crystal  symmetry  case  theory  result  experiment
ZrTiO4  Cmmm  -  MACE-MPA-0 (machine-learned potential)  average volume per atom 12.0 Å3/atom  -
orthorhombic La1 O6 Ta1 Ti1  Pna2_1  (001)-plane biaxial strain: -2.25%, cell clamped out of plane  PBE  reciprocal of the direction-averaged inverse hole effective mass 1.762 mₑ; strain energy 17.01 meV per atom; direction-averaged in-plane stress σip (positive for tension) -9.539 GPa  -
cubic perovskite rubidium lead tribromide  -  -  PBE  average volume per atom 42.8 Å3/atom  -
InAlAsP  R3m  -  PBE0  calculated minimum direct band gap 2.204 eV  -
monoclinic Al3 Ga1 N6 Sc2  C2/m  ordered C2/m structure with 57% unlike-atom pairs  HSE06  calculated band-gap energy 3.03 eV  -
tetragonal Ca1 Hf2 O6 Sr1  P4/mmm  with the lattice vectors of SrPbHf2O6  HSE06@PBE  calculated band-gap energy 5.48 eV  -
monoclinic Ge1 Hf2 O6  C2  ε_biax = +1.2% in the (100) plane  SevenNet-l3i5 (machine-learned potential)  average volume per atom 21.6 Å3/atom  -
HfO2  Pca21  -  SCAN  average volume per atom 10.9 Å3/atom  HfO2 (P21/c): volume = 11.53 Å³/atom (diffraction)